Computed values

At the hybrid DFT (HSE06) level, tetragonal HfSi5N8 [I-4] ((001) plane strained biaxially by +3%, remaining dimensions unchanged) shows a theoretical band gap of 4.5 eV.
At the hybrid DFT (HSE06) level, monoclinic Na2AgTl3S6 [C2/m] ((001) plane strained biaxially by +2.25%, remaining dimensions unchanged) shows a theoretical band gap of 0.9 eV.
According to DFT (LDA), triclinic C6H8Al2O4 [P-1] has a theoretical band gap of 2.8 eV.
According to rSCAN, L10 CoPt [P4/mmm] (+1.5% biaxial strain in the (001) plane) has a theoretical band gap of 0.0 eV. As measured, unstrained CoPt (phase not stated) has a band gap of 0 eV (metallic, no gap).
At the DFT (r2SCAN) level, hexagonal Sr2NiAg [P6_3/mmc] (using the Sr2NiCu cell parameters) shows a theoretical band gap of 0.0 eV.
At the DFT (r2SCAN) level, monoclinic Al5BNP3As2 [Pm] shows a theoretical band gap of 0.3 eV.
At the r2SCAN-L level, trigonal ReSn3S2Se6 [P3m1] shows a theoretical band gap of 0.0 eV.
At the PBE0 level, triclinic strontium magnesium molybdate shows a theoretical band gap of 4.3 eV. Experimentally, Sr2MgMoO6 (P-1) has an optical gap of 2.7 eV (at room temperature, from the onset of optical absorption).
At the SCAN level, cubic CuRh2S4 [Fd-3m] (using the CuRh2Se4 cell parameters) shows a theoretical band gap of 0.0 eV. Experimentally, unstrained CuRh2S4 (Fd-3m) has a band gap of 0 eV (a metal, no gap).
According to DFT-PBEsol, monoclinic ZnTlGaSe2Te2 [C2] (using the ZnInGaSe2Te2 cell parameters) has a theoretical band gap of 0.2 eV.
At the hybrid DFT (HSE06) level, tetragonal YbZnSbF [P4/nmm] (using the EuZnSbF cell parameters) (remark: 4f levels left out) shows a theoretical band gap of 0.8 eV.
At the r2SCAN0 level, orthorhombic GeClF3 [Cmc2_1] (P = 3 GPa) shows a theoretical band gap of 7.3 eV.